Calculations on Li on the Al site (LiAl) in Ti3AlC2 in P6_3/mmc, #194 (1 in every 8 substituted) with PBEsol yield a substitution energy of 1.72 eV.

Calculations on Pt3SeS5 in Cm, #8 with PET-OMat-S+D3(BJ) (machine-learned potential) (remark: doubtful: it relaxed to a cell whose proportions differ from the given one's by over 8%; without LO-TO splitting) yield a maximum zone-center phonon frequency (no LO-TO splitting) of 348 cm⁻¹.

Calculations on N on the P site (NP) (site 2 of 3) in In6P3AsSb2 in Pm, #6 (1 in every 6 substituted) with HSE06 yield a calculated E_LUMO − E_HOMO of 0.099 eV.

With rev-vdW-DF2, we obtain for Hf2TiSnTe6S2 in P2/m, #10 a DOS near EF (about ±0.4 eV) of 0.417 states/eV per atom and an excess enthalpy over a mechanical mixture of P2/m Hf2TiSnS8 and P2/m Hf2TiSnTe8 of 5.639 meV per atom.

Calculations on Cs2SeTeS in Cc, #9 with MACE-MPA-0 (machine-learned potential) yield a transverse sound velocity vt of the polycrystalline aggregate of 1.127 km/s and a Debye temperature ΘD from the average sound velocity of 106.3 K.

Calculations on a neutral Ag vacancy (VAg) in AgGa2S3I in P1, #1 (supercell of 35 atoms) with PBEsol yield an average nearest-neighbor outward relaxation at the defect site of -0.183 Å and a maximum host-atom displacement of 0.310 Å.

Calculations on a neutral Fe-on-P antisite (FeP) (9-fold site) in ZrFe6P4 in P-6m2, #187 (33-site supercell, all Δμ = 0 relative to the elemental phases) with LDA (remark: doubtful: it includes the strain energy of another functional's geometry) yield an E_form of 3.50 eV.

Calculations on a neutral Rb vacancy (VRb) in RbCaCl3 in R3c, #161 (30-site supercell, all Δμ = 0 relative to the elemental phases) with PBEsol+D3 (remark: doubtful: it includes the strain energy of another functional's geometry) yield an E_form of 6.21 eV.

Calculations on Zn2SnSiAs4 in I-42m with optB88-vdW (remark: doubtful: it includes the strain energy of another functional's geometry) yield a formation energy per atom of -0.15 eV per atom.

Calculations on the (010) surface of Fe4Co3PtNi2 in Amm2 (7.2 Å film) with HISS yield a calculated electronic band gap of 0.00 eV.

Calculations on Fr4ZnP2 in R-3m, #166 with r²SCAN yield a length of lattice vector a of 6.293 Å and a length of lattice vector c of 27.79 Å.

Calculations on an atomically thin sheet of In5Ga3Te4Se4 in Cm, #8 (2-layer stack) with HSE12s yield a calculated electronic band gap of 1.35 eV.

Calculations on Ti2TaGe6 in C222, #21 with PBEsol yield an atomic volume of 15.6 Å³ per atom.

With r²SCAN, we obtain for Zr3AlC2 MAX phase a length of lattice vector a of 3.336 Å and a length of lattice vector c of 19.93 Å. Measurements on it find a = 3.326, c = 19.947 Å (powder XRD).

Calculations on a neutral Pd vacancy (site 3 of 5) in NbFePd14 in P4/mmm (32-atom cell) with r²SCAN yield a DOS near EF (about ±0.4 eV) of 0.926 states/eV per atom, a spin polarisation near the Fermi level of -15.19 % and a maximum local spin moment of 3.610 μB.

Calculations on NbRh2Pd in P4/mmm with PBEsol yield a DOS near EF (about ±0.4 eV) of 0.635 states/eV per atom.

Calculations on W2Mo2Si6GeC9 in R3m, #160 (pair in the middle configuration) with PBEsol yield a DOS near EF (about ±0.4 eV) of 0.356 states/eV per atom.

With HSE06, we obtain for Mg substituting for Ti in Ti6PdSb in Pm-3 (16.7% Mg) a DOS near EF (about ±0.4 eV) of 0.549 states/eV per atom.

With PBEsol, we obtain for Mn3Pt12Ga in P4/mmm, #123 a DOS near EF (about ±0.4 eV) of 0.760 states/eV per atom, a spin polarisation near the Fermi level of 30.50 %, a Hill-averaged shear modulus GH of 95.17 GPa, a Young's modulus E in the Hill approximation of 253.3 GPa, a stiffness matrix element C11 of 340.8 GPa and a stiffness matrix element C12 of 203.0 GPa.

With r2SCAN+D3(BJ)-ATM, we obtain for a neutral In vacancy (VIn) (site 2 of 2) in Y3Sc3In2N8 in Pm, #6 (supercell of 32 atoms) (remark: doubtful: the moment doesn't fit the electron count, so bands are partly filled on this k-mesh) a net spin magnetisation per cell of 2.708 μB and a maximum local spin moment of 0.475 μB.

Calculations on a neutral Pt-on-Cu antisite (site 1 of 3) in PtPd4Cu3 in Pmma (32-atom cell, from the pure elements) with BEEF-vdW (remark: doubtful: it includes the strain energy of another functional's geometry) yield an E_form of 0.37 eV.

Calculations on Nb substituting for Sc in SrScPt2In in I-4m2 (1 in 5) with r²SCAN yield a substitution energy of 1.84 eV.

With rev-vdW-DF2, we obtain for MnPtSe4 in P2/m, #10 a formation energy per atom of -0.38 eV per atom.

With sX-LDA, we obtain for an atomically thin sheet of SnPtO4 in C2/m, #12 (number of layers: 1) an ionization energy of 9.24 eV.